{"formula": "Rb2CoMnS4", "sg": "C2", "xc": "r2SCAN", "mass density [g/cm³]": 3.22, "decomposition energy (negative if stable) [meV/atom]": -2, "cohesive energy [eV atom⁻¹]": 3.68}
{"formula": "CsNiO2", "sg": "I-42d", "xc": "r2SCAN+U", "mass density [g/cm³]": 5.27}
{"formula": "TaIrGe", "sg": "F-43m", "xc": "PBE", "mass density [g/cm³]": 13.56, "decomposition energy (negative if stable) [meV/atom]": -150, "cohesive energy [eV atom⁻¹]": 7.00}
{"formula": "Li2Mg3GeSi", "sg": "R3m", "xc": "HSE06", "atomic volume [Å3/atom]": 18.4}
{"formula": "Ta2O5", "sg": "Pmmn", "experimental value": "Ta2O5 (Amm2): band gap = 4.0 eV (powder, diffuse reflectance)", "xc": "HSE06", "calculated smallest direct band-gap energy E_g,dir [eV]": 4.52}
{"formula": "Mg4Ir4BP", "sg": "No. 5", "case": "NM calculation", "xc": "r2SCAN", "G [GPa]": 44, "Young's modulus (Y) [GPa]": 119}
{"formula": "β-Zn2V2O7", "sg": "C2/m", "xc": "r2SCAN", "mass density [g/cm³]": 4.30, "decomposition energy (negative if stable) [meV/atom]": 23, "cohesive energy [eV atom⁻¹]": 5.15}
{"formula": "MnBe2", "sg": "No. 194", "case": "double counting: fixed, kelvin: 600", "xc": "PBEsol+DMFT at 600 K with a fixed double counting", "magnetic-ion character at the poorer band edge in DMFT, set to 0 if gapless or if a wide band determines the gap [%]": 0.0}
{"formula": "LiCuFe2S4", "sg": "No. 2", "xc": "r2SCAN", "maximum local magnetic moment [μB]": 3.34, "magnetisation μ_0M [T]": 0.00, "energy of the lowest non-ferromagnetic order relative to the ferromagnetic state [meV per magnetic atom]": -410}
{"formula": "TlBaBO3", "sg": "No. 164", "xc": "r2SCAN", "magnetic moment per atom [μB per atom]": 0.00}
{"formula": "MnTe2", "sg": "No. 166", "experimental value": "MnTe2 (Pa-3): density = 6.15 g/cm³ (from lattice constant)", "xc": "r2SCAN", "mass density [g/cm³]": 6.12, "decomposition energy (negative if stable) [meV/atom]": 10, "cohesive energy [eV atom⁻¹]": 2.98, "Fermi-level density of states [per eV per atom]": 0.44}
{"formula": "BaSr2S4", "sg": "No. 71", "xc": "r2SCAN", "mass density [g/cm³]": 3.61, "decomposition energy (negative if stable) [meV/atom]": 79, "cohesive energy [eV atom⁻¹]": 4.54}
{"formula": "rock-salt NaCl", "sg": "Fm-3m", "experimental value": "volume = 22.19 Å³/atom (diffraction)", "xc": "LDA", "atomic volume [Å3/atom]": 20.4}
{"formula": "LaSiPS2", "sg": "No. 9", "xc": "r2SCAN", "atomic volume [Å3/atom]": 24.2}
{"formula": "S18Cl2", "sg": "No. 5", "xc": "r2SCAN+D4", "magnetic moment per atom [μB per atom]": 0.00}
{"formula": "RbZn4As3", "sg": "No. 166", "xc": "r2SCAN+rVV10", "B_0 [GPa]": 51}
{"formula": "Y4RhSi3", "sg": "C2/m", "xc": "r2SCAN", "atomic volume [Å3/atom]": 22.0}
{"formula": "Sc2Ni2Hg", "sg": "Cmmm", "xc": "r2SCAN", "B_0 [GPa]": 101}
{"formula": "CuFeCl4", "sg": "No. 15", "xc": "r2SCAN+U", "magnetic moment per atom [μB per atom]": 0.83}
{"formula": "W7Co4B7Te2", "sg": "No. 8", "xc": "r2SCAN+rVV10", "atomic volume [Å3/atom]": 12.3}
{"formula": "AlNb3O6", "sg": "No. 167", "case": "NM calculation", "xc": "r2SCAN", "calculated band gap [eV]": 1.47}
{"formula": "Rh5Ga2Si", "sg": "No. 55", "xc": "r2SCAN", "mass density [g/cm³]": 10.52, "decomposition energy (negative if stable) [meV/atom]": -33, "cohesive energy [eV atom⁻¹]": 5.37, "Fermi-level density of states [per eV per atom]": 0.42}
{"formula": "MgZn3Te4", "sg": "I-42m", "xc": "r2SCAN", "mass density [g/cm³]": 5.09, "decomposition energy (negative if stable) [meV/atom]": 12}
{"formula": "ScW3Re2B4", "sg": "No. 47", "xc": "r2SCAN", "G [GPa]": 198, "Young's modulus (Y) [GPa]": 493}